DFT results

EuNi10Ga3 (Fmm2, No. 42) | PBE+U | ΔE_f: -0.3 eV atom⁻¹
Sn5Ge4Si3 (P3m1, No. 156) | PBEsol | ΔE_f: 0.1 eV atom⁻¹
ScB4N5 (Imm2, No. 44) | RPA@r2SCAN | ΔE_f: -1.0 eV atom⁻¹
HfV3Mg2C2 (P3m1, No. 156) | RPA@r2SCAN | ΔE_f: -0.3 eV atom⁻¹
Rh5RuAl6 (Cmmm, No. 65) | MS0 | ΔE_f: -1.2 eV atom⁻¹
Pt2Si (P6_3/mmc, No. 194) | LAK (remark: doubtful: it includes the strain energy of another functional's geometry) | ΔE_f: -0.4 eV atom⁻¹ [measured: Pt2Si (I4/mmm): formation enthalpy = -0.64 eV/atom (298.15 K, calorimetry)]
Cd2SnS3 (C2/m, No. 12), ordered variant in C2/m | vdW-DF3-opt2 (remark: doubtful: it includes the strain energy of another functional's geometry) | ΔE_f: -0.6 eV atom⁻¹
Li3N (Cmcm, No. 63) | r²SCAN | ΔE_f: -0.5 eV atom⁻¹ [measured: Li3N (P6/mmm): formation enthalpy = -164 kJ/mol, or -0.425 eV/atom]